Calculated properties

Crystal; Symmetry; System; Method; Remark; Result; measured
V₂GaInO₈; C2/m, #12; -; GGA-PBEsol; -; compression modulus 91 GPa; -
ZnMg₃Cd₂Te₆; P1, #1; -; SevenNet-0 (machine-learned potential); -; average volume per atom 34.2 Å3/atom; -
CuPd₂Fe; P4/mmm, #123; +0.75% uniaxial strain along [001]; HSE; doubtful: the cells may be in different spin or electronic states, so their differences needn't come from the stated change; total magnetic moment per atom 0.96 μ_B/atom; -
MgZn3S3Se; Amm2; -3% biaxial strain in the (001) plane; r²SCAN; -; "cell parameter a 3.788 angstrom; unit cell dimension b 7.588 angstrom; lattice parameter c 11.46 angstrom; density 3.988 g/cm3; mean nearest-neighbor separation 2.342 angstrom; minimum first-shell coordination distance d_min of Se 2.429 angstrom"; -
Os₂Ca₂SiGeC; Cm, #8; -; HSE; -; formation energy per atom -0.47 eV per atom; -
Sn₂Ca; Fd3̄m, #227; -; r²SCAN; -; average volume per atom 28.7 Å3/atom; -
LuZnGa2; P4/mmm; -; GGA-PBEsol; -; compression modulus 85 GPa; -
PbRh₄Y₄Si₃; I4mm, #107; -; PET-MAD-S 1.6 (machine-learned potential); without LO-TO splitting; ω_max(Γ) 324 cm-1; -
cubic CeO₂; -; +1.5% shear strain between [001] and [110]; r²SCAN; -; "strain energy per atom 0.522 meV atom⁻¹; shear stress τ 0.828 GPa"; -
half-Heusler SnPtTi; -; -; PET-OMAD-S (machine-learned potential); -; average volume per atom 19.4 Å3/atom; volume 19.48 Å³/atom (diffraction)
AlBP₂; Pmn2₁, #31; +2.4% uniaxial strain along [001]; r²SCAN; -; "distance from phosphorus to the furthest atom in its first coordination sphere 2.109 angstrom; mean transverse strain ε_trans -0.289 %"; -
MoGeP; P4/nmm, #129; -; r²SCAN; -; DOS within ~0.2 eV of EF 0.741 states/eV per atom; -
CuLu₂O₄; Cmce, #64; on the lattice of La2CuO4; PBEsol+DMFT; -; calculated energy gap 2.42 eV; -
Nb₂Pb₃O₈; R3̄m, #166; -; r²SCAN; without LO-TO splitting; ω_max(Γ) 869 cm-1; -
TiCu₄Te₂S₂; Fmm2, #42; -; HSE; -; calculated energy gap 1.54 eV; -
AgCuGa2O4; P-6m2; -3.6% biaxial strain in the (0001) plane; HSE; -; lowest zone-center optical phonon frequency (negative if imaginary) 42.27 cm-1; -
CoO; P42/mmc; on the lattice of CrO; HSE; -; largest single-site spin moment (m_max) 2.663 Bohr magnetons; unstrained CoO (Fm-3m): ordered moment 3.8 μB (for Co, bulk)
BaCu2SiSe2Te2; C2; -; GGA-PBEsol; -; compression modulus 34 GPa; -
Zn₂Ba₂AsSbF₂; P4mm, #99; -0.5% uniaxial strain along [100]; PBE0-1/3; -; calculated smallest direct gap 1.692 eV; -
Pd₄Te; P4̄2₁c, #114; -; r²SCAN; -; "DOS within ~0.4 eV of EF 0.444 states/eV per atom; maximum zone-centre phonon frequency ω_max of the modelled cell 213.7 cm-1"; -
Al₆GaN₃As₄; C2/m, #12; -; PET-OMat-S (machine-learned potential); -; "GH 42.59 GPa; VRH-averaged elastic modulus E 107.7 GPa; polycrystalline Poisson's ratio ν (Hill average) 0.264; longitudinal sound speed in the polycrystalline material 5.577 km/s; polycrystalline transverse sound velocity 3.158 km/s; ΘD (elastic) 415.6 K"; -
α-PbO2-type GeO₂; Pbcn, #60; +3.6% shear strain between [001] and [010]; rigid-ion Morse (force field); -; "strain energy per atom 4.655 meV atom⁻¹; shear stress τ 4.388 GPa"; -
SnAs₃; Pmm2, #25; -; RPA@r²SCAN; doubtful: it includes the strain energy of another functional's geometry; formation energy per atom 0.03 eV per atom; -
Sn7Se5Te2; R-3m; -; GGA-PBEsol; without LO-TO splitting; ω_max(Γ) 151 cm-1; -
ordered Cd₀.₂₅Zn₀.₇₅Te; P4̄3m, #215; -; BLYP; -; formation energy per atom -0.55 eV per atom; -
HfSc₂PbO₆; R3, #146; -; HISS; -; electron band mass 0.95 m_e; -
Bi2O2Se; I4/mmm; +3% biaxial strain in the (110) plane; GGA-PBEsol; -; "strain energy per atom 15.39 meV atom⁻¹; average in-plane stress (tensile positive) 4.436 GPa"; -
SnCu₅; C2/m, #12; -; WC; -; DOS within ~0.4 eV of EF 0.289 states/eV per atom; -
Al₃P₂As; P3m1, #156; -; GFN1-xTB (tight binding); -; compression modulus 69 GPa; -
Fe₃Ge; Fm3̄m, #225; -2.4% uniaxial strain along [111]; GGA-PBEsol; -; lowest zone-center optical phonon frequency (negative if imaginary) 218.7 cm-1; -
SrGe₂Se₃; P3̄m1, #164; -; GGA-PBEsol; -; electron band mass 0.18 m_e; -
InPdSb; Fmmm, #69; on the lattice of AgInSb; PBEsol+DMFT; -; "largest long-lived d-shell local moment in the paramagnetic state 0.000 Bohr magnetons; largest instantaneous d-shell magnetic moment 0.684 Bohr magnetons; m*/m_band 1.009"; -